Calculated properties

Task: estimate the PBE0 result for Bi2Mo3O12 (P21/c).
Answer: unit-cell edge length a 7.728 Å, lattice constant b 11.589 Å, unit-cell parameter c 12.059 Å and lattice parameter β 113.94 degrees

Task: estimate the PET-OMat (a learned potential that was trained on PBE), at its own relaxed structure and not DFT's result for cubic Laves phase Ir2Lu.
Answer: heat of formation -0.8 eV/atom

Task: estimate the DFT-PBE result for Ca4PrO(BO3)3 (Cm).
Answer: unit-cell edge length a 8.204 Å, lattice constant b 16.160 Å, unit-cell parameter c 3.643 Å and lattice parameter β 101.40 degrees
In experiments on Ca4PrO(BO3)3 (Cm), a = 8.135, b = 16.067, c = 3.602 Å (295 K, powder XRD, on the paper's own axes).

Q: What does hybrid DFT (HSE06) give for triclinic BaPdI4O12 (P1, #1) (single point on the r2SCAN geometry)?
A: The theoretical smallest direct band-gap energy Eg,dir is 3.92 eV.
Measurements on it find a band gap of 1.97 eV (UV-vis diffuse reflectance).

Q: What does revPBE+D3 give for cubic perovskite potassium magnesium fluoride (remark: of the electrons alone, at long wavelengths)?
A: The refractive index n is 1.43 and the birefringence is 0.000.
Experimentally, it has a refractive index of 1.392 (at 589 nm).

Task: estimate the PET-OMat (a learned potential that was trained on PBE), at its own relaxed structure and not DFT's result for Rh2O3 (R-3c).
Answer: heat of formation -0.7 eV/atom
As measured, Rh2O3 (phase not stated) has a formation enthalpy of -383 kJ/mol, or -0.7939 eV/atom (298 K).

Task: estimate the B3LYP result for cubic Cd4As2Br3 (Pa-3, #205).
Answer: heat of formation -0.7 eV/atom

Q: What does HSEsol give for rhombohedral Bi2Te3 (R-3m)?
A: The theoretical bandgap energy is 0.7 eV.
Experimentally, it has a band gap of 0.13 eV (rhombohedral tetradymite, earlier experiments).